Simulation summary

At the PBEsol level, W2RuPd2Si4 [P3m1] shows a V/N of 16.2 Å³ per atom. According to r2SCAN, Mo2InGaO8 [Imm2] (at 5 GPa) has a V/N of 11.1 Å³ per atom. According to rev-vdW-DF2, α-KrF2 [I4/mmm] has a V/N of 18.5 Å³ per atom. At the BEEF-vdW level, Mg2Ga2S5 [P-3m1] shows a V/N of 21.2 Å³ per atom. At the MACE-MPA-0 (machine-learned potential) level, YNbSe4 [C2/c] shows a V/N of 25.2 Å³ per atom. At the MACE-MPA-0 (machine-learned potential) level, MoPt3 [P63/mmc] shows a V/N of 15.2 Å³ per atom. At the GAM level, ordered In0.2Ga0.8P0.2As0.8 [R3m] shows a V/N of 25.1 Å³ per atom. At the PBEsol level, Heusler TiCu2Al ((111) plane strained biaxially by -2.4%) shows a V/N of 12.8 Å³ per atom. When unstrained TiCu2Al (Fm-3m) is measured, the volume is 13.66 Å³/atom (diffraction).